Calculated properties

According to HSEsol, hexagonal MnCoGe (P63/mmc) (+2.4% (10-10) biaxial strain) has a volume of 13.1 A^3/atom. At the PET-OMat-S (machine-learned potential) level, Ta3TiRh2 (P4mm) shows a volume of 16.6 A^3/atom. At the r2SCANh level, CsKCd2SPo2 (Cm) (+1.2% (001) biaxial strain) shows a theoretical direct band gap of 1.883 eV, an E(ε) − E(0) of 0.993 meV/atom and an average of the two in-plane principal stresses (tension taken as positive) of 0.361 GPa. According to DFT-HSE06, Ba2LaNbO6 (I4/m) (+1.6% uniaxial deformation along [100]) has a theoretical band-gap energy of 4.58 eV. According to HSEsol, CaPb2WO6 (C2/m) has a harmonic mean of the directional hole effective masses of 0.670 m₀, an arithmetic mean of the Voigt and Reuss shear moduli of 40.25 GPa, an E_Hill of 108.1 GPa, a highest Γ-point phonon frequency of the simulation cell of 838.4 1/cm, a ν_VRH of 0.343 and a speed of sound (longitudinal, polycrystalline) of 4.370 km/s. According to optPBE-vdW, CoIn (Pm-3m) has an enthalpy of formation of 0.17 eV atom⁻¹. At the r2SCAN+D3(BJ) level, aluminium telluride (Cc) shows a volume of 31.7 A^3/atom. At the DFT-PBEsol level, HfIr2Si2 (I4/mmm) shows an average DOS within approximately ±0.2 eV of the Fermi level of 0.312 states/eV per atom, an arithmetic mean of the Voigt and Reuss shear moduli of 104.2 GPa, an E_Hill of 272.0 GPa, an elastic stiffness constant C11 of 367.8 GPa, an elastic stiffness constant C12 of 171.5 GPa and an elastic stiffness constant C13 of 151.0 GPa. At the DFT-r2SCAN level, Mg2Y6Ga3Si (I4mm) shows a lowest optical phonon frequency at Γ (imaginary shown as negative) of 74.08 1/cm. As measured, unstrained PdCu4 (P42/m) has a volume of 12.44 Å³/atom (diffraction). According to OFR2, PdCu4 (I4/m) (+1.5% uniaxial strain along [001]) has a volume of 12.1 A^3/atom. At the r2SCAN+rVV10 level, YMnRuGe2 (F222) shows an average DOS within approximately ±0.4 eV of the Fermi level of 0.377 states/eV per atom, a spin polarization P close to the Fermi level of 9.03 % and a largest single-site spin moment (m_max) of 3.347 μ_B. At the DFT-r2SCAN level, HgGeF6 (R-3) shows a harmonic mean of the directional hole effective masses of 3.211 m₀, an arithmetic mean of the Voigt and Reuss shear moduli of 13.32 GPa, an E_Hill of 35.01 GPa, an elastic stiffness constant C11 of 48.56 GPa and an elastic stiffness constant C12 of 13.63 GPa. According to PET-OMAD-S (machine-learned potential), silver aluminum disulfide (P3m1) (-0.5% (10-10) biaxial strain) has a lowest optical phonon frequency at Γ (imaginary shown as negative) of 44.58 1/cm. In the lab, unstrained La2CuO4 (Cmce) shows a volume of 13.63 Å³/atom (diffraction). At the PET-OMAD-S (machine-learned potential) level, T′-lanthanum cuprate (I4/mmm) (-2% (001) biaxial strain) shows a volume of 14.1 A^3/atom. At the LAK level, NiAl4Ge (P4/mmm) shows an enthalpy of formation of -0.16 eV atom⁻¹. Experimentally, Zr3N4 (cubic (c-Zr3N4), I-43d) has a band gap of 1.6 eV. According to DFT-r2SCAN, spinel zirconium(IV) nitride has a theoretical band-gap energy of 0.97 eV.